Computed values

| crystal | space group | system | method | result | expt. |
|---|---|---|---|---|---|
| Cs2NiPdCl6 | P-6m2 | - | r²SCAN+U | largest local moment 1.62 μB; net magnetization 0.00 T | - |
| LuRbO2 | #166 | - | DFT (r2SCAN) | volume per atom 16.4 Å3/atom | volume 15.98 Å³/atom (diffraction) |
| Mn2P3 | #54 | spin-paired calculation | DFT (r2SCAN) | D_calc 5.47 g/cm³; cohesive energy (E_coh) 3.56 eV/atom; Fermi-level density of states 0.867 per eV per atom | - |
| (PCl3)(BrCl) | Cm | - | HSE06+D3 | heat of formation -0.56 eV/atom | - |
| NaFeC2N4 | #58 | - | DFT (r2SCAN) | volume per atom 11.5 Å3/atom | - |
| Sn2Pd4ZrTm | #166 | - | DFT (PBE) | shear modulus μ 19.8 GPa; elastic modulus (E) 56 GPa | - |
| CdBiO2I | #12 | - | r²SCAN+rVV10 | heat of formation -1.16 eV/atom | - |
| Ca3TeO6 | R3 | - | DFT (r2SCAN) | D_calc 4.27 g/cm³; formation energy with respect to competing phases 32 meV atom⁻¹; cohesive energy (E_coh) 5.14 eV/atom | - |
| potassium manganese fluoride | #63 | - | r²SCAN+U | heat of formation -3.00 eV/atom | - |
| MgOsGe2 | Cmcm | temperature: 1200 | PET-MAD, by classical dynamics | average linear CTE (300–1200 K, MD with a universal MLIP) 20.5 ppm/°C | - |
| Ir2Sr3O9 | #8 | - | PET-OMat, harmonic (on a structure that the potential relaxed and DFT didn't) | lowest Γ-point optical phonon frequency from a machine-learned potential (negative if imaginary) 56 1/cm; MLIP highest zone-center phonon frequency without the non-analytical correction 733 1/cm; lowest phonon frequency at cell-doubling wavevectors from a machine-learning potential (negative if imaginary) -26 1/cm; most negative phonon frequency (MLIP, 0 if no imaginary modes) -26 1/cm; highest phonon wavenumber calculated with a machine-learning force field 736 1/cm | - |
| PtIr3Eu2Si4 | #115 | - | DFT (PBE) | D_calc 11.38 g/cm³; formation energy with respect to competing phases 25 meV atom⁻¹; cohesive energy (E_coh) 5.92 eV/atom; Fermi-level density of states 0.58 per eV per atom | - |
| HgTlF3 | #62 | - | hybrid DFT (HSE06) | theoretical electronic band gap 2.42 eV | - |
| hexagonal gadolinium oxysulfide | #164 | - | DFT (r2SCAN) | volume per atom 17.2 Å3/atom | volume 17.12 Å³/atom (diffraction) |
| LiPO3 | Pbcm | - | r²SCAN+D4 | theoretical electronic band gap 6.65 eV | - |
| PtSnTe | P213 | - | DFT (PBE) | net magnetic moment μ 0.00 μ_B/atom | - |
| ZrSiO4 | I41/amd | - | evGW0 from r²SCAN | evGW0 direct band gap 7.95 eV | - |
| PbPt2La2 | #127 | - | DFT (PBE) | D_calc 11.34 g/cm³; formation energy with respect to competing phases -42 meV atom⁻¹; cohesive energy (E_coh) 5.53 eV/atom; Fermi-level density of states 0.52 per eV per atom | - |
| alpha-sodium ferrite | #166 | - | r²SCAN+U | D_calc 4.33 g/cm³ | NaFeO2 (phase not stated): density 4.05 g/cm³ |
| Cr2Mg3N6 | #1 | - | DFT (r2SCAN) | D_calc 3.02 g/cm³; formation energy with respect to competing phases 224 meV atom⁻¹; cohesive energy (E_coh) 4.29 eV/atom | - |
| BaTlI3 | #63 | - | hybrid DFT (HSE06) | theoretical Eg (direct) 4.26 eV | - |
| rutile chromium dioxide | - | - | r²SCAN+U | volume per atom 9.5 Å3/atom | volume 9.50 Å³/atom (diffraction) |
| lithium lutetium silicate | #60 | - | hybrid DFT (HSE06) | theoretical Eg (direct) 7.13 eV; D_calc 6.50 g/cm³; formation energy with respect to competing phases 61 meV atom⁻¹ | - |
| ThLa2O5 | #166 | - | DD-r²SCANH with spin-orbit coupling | offset of the lowest direct gap above the band gap computed with DD-r²SCANH 0.09 eV | - |
| Zn4Cs3Sb5O18 | #155 | - | r²SCAN+rVV10 | theoretical electronic band gap 2.49 eV | - |
| infinite-layer FeCaO2 | #123 | - | r²SCAN+U | D_calc 4.28 g/cm³ | - |
| Zn(OH)2 | Cm | - | hybrid DFT (HSE06) | theoretical electronic band gap 4.00 eV | - |
| IrHfSi | #189 | compare: structure | LDA against the same structure | LDA energy relative to the lower-energy structure reported for its trial 32 meV atom⁻¹ | - |
| AgInS2 | Cm | - | DFT (PBE) | theoretical electronic band gap 2.60 eV | AgInS2 (tetragonal chalcopyrite-type): band gap 1.87 eV |
| HeCoF3 | #127 | - | hybrid DFT (HSE06) | theoretical electronic band gap 4.15 eV | - |
| Ac2SeS2 | #62 | - | hybrid DFT (HSE06) | theoretical Eg (direct) 1.87 eV | - |
| Gd2LuPt2 | R-3 | - | DFT (r2SCAN) | volume per atom 24.2 Å3/atom | - |